[DFT (PBE)] rhombohedral Ti8C5 (space group R-3m, rhombohedral), Sc replacing Ti (Sc_Ti) (3-fold site), 1 out of 16: ΔE_sub = 0.4 eV
[DFT (r2SCAN)] wurtzite GaN (space group P63mc), (10-10) surface, 8.3 Å film: calculated direct band gap = 2.148 eV; vs experiment: bulk GaN (wurtzite, P63mc): band gap = 3.39 eV (298 K)
[DFT (PBEsol)] tetragonal LaAuSb2 (space group P4/nmm, tetragonal), Y replacing La (Y_La), x_Y = 25%: N(E) within ~0.4 eV of EF = 0.288 states/eV per atom
[vdW-DF-cx] antifluorite Li2O: volume = 9 Å³/atom; vs experiment: volume = 8.19 Å³/atom (diffraction)